DFT results

[HSE] Mo₃SeS₂Te₃, isolated sheet: calculated band gap = 1.95 eV
[r²SCAN+rVV10] antimony(III) sulfide in C2/m, Br on the S site (3-fold site), 1 in 18 (remark: doubtful: it includes the strain energy of another functional's geometry): substitution energy = 0.37 eV
[DFT-LDA] Si4Ge3Sn in Pmm2, neutral Ge vacancy (next to 2 Ge and 2 Sn), 32-atom cell, from the pure elements (remark: doubtful): defect formation energy = 1.60 eV
[GGA-PBEsol] Li9Al4 in C2/m, (001) surface, 5.2 Å film: work function = 2.90 eV
[vdW-DF-C09] Sc2BC2, (110) film, about 9 Å thick: density of states within about 0.2 eV of the Fermi level = 0.314 states/eV per atom
[PET-MAD-S 1.6+D3(BJ) (machine-learned potential)] Bi₅SbTe₉ in Cm, isolated sheet, 1 layer: energy of formation = -0.20 eV/atom
[GGA-PBEsol] GeSi3C3Sn in Cm, neutral Si-on-Ge antisite, 32-atom cell: density of states within about 0.4 eV of the Fermi level = 0.140 states/eV per atom
[GGA-PBE] NbSiC₂ in P3m1, P on the C site (site 1 of 6), 1 in 18: lattice constant a = 3.255 Å, lattice constant c = 16.62 Å, mean distance from the doped site to its 4 nearest neighbours = 2.247 Å, change in volume per atom = 2.874 %
[HSE06@PBE] rocksalt magnesium monosulfide, (001) surface, 7.8 Å film: calculated band gap = 3.87 eV
[PET-OMat-S (machine-learned potential)] Li₆AgZn in R3̄m: shear modulus (Hill average) = 7.03 GPa, Young's modulus (Hill average) = 19.21 GPa, elastic constant C11 = 42.19 GPa, elastic constant C12 = 17.79 GPa, elastic constant C13 = 11.64 GPa, elastic constant C33 = 48.31 GPa
[GGA-PBEsol] CuAu-ordered AlGaN₂, Zn on the Al site, 1 in 8 (remark: doubtful): net spin moment of the cell = 0.339 μB, largest spin moment on one atom = 0.038 μB
[GGA-PBE] Li₂PdO₂ in Immm, (010) surface, 5.7 Å film: surface energy = 0.62 J/m2
[GGA-PBEsol] InGaSe₂, neutral Se vacancy (next to 3 Ga) in a sheet, 48-atom cell: ionization energy = 5.40 eV
[GGA-PBE] Hf₂SiGe₃N₈ in Cm (remark: doubtful: it includes the strain energy of another functional's geometry): energy of formation = -0.61 eV/atom
[r²SCAN] ScN, (001) film, about 14 Å thick: ionization energy = 3.73 eV
[GGA-PBE] ZrSi2-type hafnium digermanide: density of states within about 0.2 eV of the Fermi level = 0.256 states/eV per atom
[GGA-PBEsol] hafnium(IV) silicate in Cmmm: volume = 10.1 Å³/atom; vs measured: HfSiO4 (I41/amd): volume 10.73 Å³/atom (diffraction)
[r²SCAN] Pb₅S₃Se₂ in R3̄m (remark: doubtful: it includes the strain energy of another functional's geometry): energy of formation = -0.69 eV/atom
[GGA-PBEsol] Zr2CN in R-3m, neutral N vacancy, 28-atom cell: density of states within about 0.4 eV of the Fermi level = 0.244 states/eV per atom
[GGA-PBEsol] Nb3V in Pmma: bulk modulus = 183 GPa
[GGA-PBE] Al₃BN₄ in P4̄2m, neutral Li interstitial, under +2.4% of biaxial strain in the (001) plane, 32-atom cell, from the pure elements (remark: doubtful: it includes the strain energy of another functional's geometry): defect formation energy = 1.69 eV
[r²SCAN] GeSi₆ in Cm, C on the Ge site (site 2 of 2), 1 in 6: substitution energy = 1.09 eV
[GGA-PBEsol] Ni₂GeSi in P2₁, (001) surface, 4.6 Å film: mean distance to the nearest neighbour = 2.331 Å, distance between the film's outermost nuclei = 3.210 Å, shortest distance between two atoms = 2.272 Å
[MS2] MoSSe in P-3m1, sheet, 3 layers (remark: doubtful): ionization energy = 5.52 eV
[GGA-PBE] TaWS₄ in P6̄m2, La on the Ta site, 1 in 4: density of states within about 0.4 eV of the Fermi level = 0.289 states/eV per atom
[HSE06@PBE] potassium aluminium tetrafluoride in I4̄m2, (100) surface, 7.3 Å film: ionization energy = 10.93 eV
[GGA-PBEsol] In₂Ga₂AlP₅ in Cm, (010) surface, 7.9 Å film: ionization energy = 5.40 eV
[r²SCAN+rVV10] Sn₂Si₃Ge₅ in Cm, neutral Si vacancy (site 1 of 2), 30-atom cell, from the pure elements (remark: doubtful): defect formation energy = 2.44 eV
[PET-OMat-S (machine-learned potential)] Pt₄S₃Se₅ in P3m1, Cl on the S site (site 1 of 3), 1 in 9 (remark: doubtful: it includes the strain energy of another functional's geometry): substitution energy = 0.26 eV
[r²SCAN] Si₂CGe in Pmm2: density of states within about 0.4 eV of the Fermi level = 0.074 states/eV per atom
[r²SCAN+rVV10] LaY₄N₅ in R3̄m, (112̄0) surface, 7.0 Å film: surface energy = 2.09 J/m2
[r²SCAN] Ni2In3 in P-3m1, neutral In vacancy (6-fold site), 30-atom cell, In-rich (remark: doubtful): defect formation energy = 2.01 eV